* Pt3Ni5Si4 [P3m1, #156]: r2SCAN density of states within about 0.4 eV of the Fermi level 0.399 states/eV per atom
* HfTiPtSe6 [P3m1], neutral Pt-on-Ti antisite, 36-atom cell: PBE+D3(BJ) density of states within about 0.4 eV of the Fermi level 0.232 states/eV per atom
* Ni2CdO4 [I4_1/a, #88]: r2SCAN density of states within about 0.4 eV of the Fermi level 0.127 states/eV per atom, spin polarisation near the Fermi level 99.53 %, largest spin moment on one atom 0.850 μB
* Zr2AlC MAX phase, substitutional Cl impurity at the C site, on 1 of 8 sublattice sites: LDA density of states within about 0.4 eV of the Fermi level 0.412 states/eV per atom
* Sn2GeSi [R3m, #160]: PBE density of states within about 0.4 eV of the Fermi level 0.195 states/eV per atom
* Re3WS4Se4 [R3m]: rev-vdW-DF2 density of states within about 0.4 eV of the Fermi level 0.383 states/eV per atom
* WTaSe2Te2 [P3m1, #156], substitutional Sb impurity at the Se site (next to 3 W), on 1 of 8 sublattice sites: LDA (remark: doubtful) density of states within about 0.4 eV of the Fermi level 0.510 states/eV per atom
* Pt2GeSi [Pmc2_1, #26], neutral Ge-site vacancy, 32-atom host supercell: LDA density of states within about 0.4 eV of the Fermi level 0.246 states/eV per atom
* TaNbN2 [P-6, #174], substitutional Hf impurity at the Ta site (3-fold site), on 1 of 9 sublattice sites: PBEsol density of states within about 0.4 eV of the Fermi level 0.107 states/eV per atom
* TiNbRu4Al2 [P4/mmm], Ga substituting for Al (site 1 of 2), 1 in 8: r2SCAN+rVV10 density of states within about 0.4 eV of the Fermi level 0.610 states/eV per atom
* FeCu [P4/mmm, #123]: PBE density of states within about 0.4 eV of the Fermi level 0.847 states/eV per atom, spin polarisation near the Fermi level -51.72 %, largest spin moment on one atom 2.496 μB [experiment: Fe0.5Cu0.5 (alloy, Fm-3m): ordered moment 2.35 μB (for Fe, low-temperature saturation magnetization)]
* Ba2ZrNbO6 [P4/mmm, #123], neutral O-site vacancy (next to 1 Nb and 1 Zr), 30-atom host supercell: PBE density of states within about 0.4 eV of the Fermi level 0.288 states/eV per atom
* Nb6AlSiC4 [P-6m2, #187]: PBE density of states within about 0.4 eV of the Fermi level 0.370 states/eV per atom
* Sn4As3 [R-3m, #166], neutral As-site vacancy (site 1 of 2), 28-atom host supercell: PBE density of states within about 0.4 eV of the Fermi level 0.354 states/eV per atom
* LaZn3Si2 [P6/mmm, #191]: PBE density of states within about 0.4 eV of the Fermi level 0.383 states/eV per atom
* Ti5NbRu6 [I4/mmm, #139]: r2SCAN (remark: doubtful) density of states within about 0.4 eV of the Fermi level 0.470 states/eV per atom